1. Eu2Ag12As7 [#174]: PBE+U maximum spin magnetic moment on a single atom 6.720 μB
2. ordered TaAs0.5P0.5 [#44], (001) in-plane biaxial strain of -2.25%: DFT (PBE) lattice constant a 3.303 angstrom, unit cell dimension b 3.343 angstrom, lattice parameter c 11.87 angstrom, ρ_calc 11.85 g cm⁻³, mean nearest-neighbour distance 2.539 angstrom, shortest As–neighbor distance in the first coordination shell 2.584 angstrom
3. Ti5HfCN5 [#8], -0.5% uniaxial deformation along [100]: PET-MAD-S 1.6 (machine-learned potential) E_strain 0.348 meV/atom, uniaxial normal stress (compression negative) -2.249 GPa
4. ordered Si0.5Ge0.5 [#160]: DFT (r2SCAN) calculated minimum direct energy gap 1.088 eV
5. CuNi3In2 [#187], (0001) in-plane biaxial strain of +0.5%: DFT (PBEsol) atomic volume 15 Å³ per atom
6. 2H-GaAs: GW (G₀W₀@PBE) calculated Eg 1.3 eV [experiment: GaAs (cubic, F-43m): band gap = 1.35 eV]
7. ordered MoS0.5SeTe0.5 [#156], (0001) in-plane biaxial strain of +1.5%: PBE+D3(BJ) calculated Eg 0.3 eV
8. Cd3STe2 [Cm]: DFT (PBE) (remark: doubtful: the gap is so narrow that the bands may be inverted) conduction-band effective mass 0.05 m_0
9. In5GaSb6 [#6], +1.2% uniaxial deformation along [010]: DFT (PBEsol) lattice constant a 7.845 angstrom, unit cell dimension b 4.639 angstrom, lattice parameter c 11.15 angstrom, ρ_calc 5.624 g cm⁻³, mean nearest-neighbour distance 2.769 angstrom, shortest In–neighbor distance in the first coordination shell 2.802 angstrom
10. Ti2CoCu [P4/mmm], +2.25% shear strain between [100] and [001]: DFT (PBEsol) (remark: doubtful) total magnetic moment per atom 0.1 μB/atom
11. CaTi2O5 [#59]: DFT (PBE) lattice constant a 3.615 angstrom, unit cell dimension b 11.77 angstrom, lattice parameter c 5.047 angstrom, ρ_calc 3.339 g cm⁻³, mean nearest-neighbour distance 1.893 angstrom, shortest Ti–neighbor distance in the first coordination shell 1.721 angstrom
12. Sr2RuSnO6 [I4/m], at 2.5 GPa: DFT (r2SCAN) total magnetic moment per atom 0.2 μB/atom
13. Zr4AlN3 [#194]: DFT (PBE) ρ_calc 6.295 g cm⁻³, mean nearest-neighbour distance 2.368 angstrom, lattice constant a 3.246 angstrom, lattice parameter c 25.08 angstrom, mean first-shell distance ⟨R⟩ for the Zr site 2.288 angstrom
14. HfPtZr2Te8, sheet: DFT (r2SCAN) electronic density of states near the Fermi level (within about 0.2 eV) 0.248 states/eV per atom
15. ordered Ge0.6Si0.4 [#160], (0001) in-plane biaxial strain of -0.8%: DFT (LDA) (remark: doubtful) conduction-band effective mass 0.25 m_0
16. Sn2GeSi [P3m1], +0.75% biaxial strain in the (0001) plane: LAK E_strain 1.281 meV/atom, ⟨σ∥⟩ (tension positive) 0.959 GPa
17. ordered W0.5Mo0.5N [#9], (010) plane strained biaxially by +1.5%, remaining dimensions unchanged: DFT (r2SCAN) mean nearest-neighbour distance 2.171 angstrom, shortest Mo–neighbor distance in the first coordination shell 2.148 angstrom, longest Mo–X distance (X = first-shell neighbor) 2.288 angstrom
18. PbMn3O7 [#11]: PBE+U atomic volume 12 Å³ per atom
19. SnSiO4 [I-4m2]: DFT (PBEsol) (remark: without LO-TO splitting) highest optical phonon frequency at Γ 846 cm-1
20. FeNiP2Br2 [#6]: DFT (PBEsol) shortest P–neighbor distance in the first coordination shell 2.153 angstrom, longest P–X distance (X = first-shell neighbor) 2.204 angstrom
21. Ni2MnGa [Fm-3m]: RPBE total magnetic moment per atom 1.1 μB/atom [experiment: saturation moment per atom = 1.05 μB]
22. ordered Ba0.5Ca0.5ZrO3 [#38], lattice parameters set to BaCaTi2O6 values: r²SCAN+rVV10 calculated minimum direct energy gap 4.227 eV
23. KFeSe2 [C2/c], +2% biaxial strain in the (001) plane: DFT (PBEsol) atomic volume 27 Å³ per atom
24. Ta4WNbC6 [P3m1]: PET-OMAD-S (machine-learned potential) atomic volume 11 Å³ per atom
25. Co3Fe [#12]: DFT (PBEsol) average distance from the Co site to its 12 nearest neighbors 2.462 angstrom
26. ordered In0.5Ga0.5P0.25Sb0.25As0.5 [#5]: DFT (PBE) lattice constant a 13.32 angstrom, unit cell dimension b 6.041 angstrom, lattice parameter c 6.040 angstrom, ρ_calc 5.124 g cm⁻³, mean nearest-neighbour distance 2.512 angstrom, β (conventional cell) 116.4 deg
27. β-NaS, pressure: 2 GPa: DFT (PBE) atomic volume 21 Å³ per atom [experiment: NaS (R-3m) at ambient pressure: volume = 26.23 Å³/atom (diffraction)]
28. ordered Sn0.5Ge0.5Bi2Te4, nanosheet: hybrid DFT (HSE06) ionization potential 5.1 eV
29. LaInGa [#187], (10-10) plane strained biaxially by +1.5%, remaining dimensions unchanged: PBE+D4 calculated Eg 0.0 eV
30. HfSSe, sheet, +0.5% biaxial strain in its plane: DFT (PBEsol) (remark: doubtful) E_vac − E_CBM 5.0 eV
31. TiZrSi2O8 [I-4m2]: SevenNet-l3i5 (machine-learned potential) ΔHf -2.9 eV atom⁻¹
32. Sb2V2P3Cl3 [#25]: DFT (PBEsol) atomic volume 22 Å³ per atom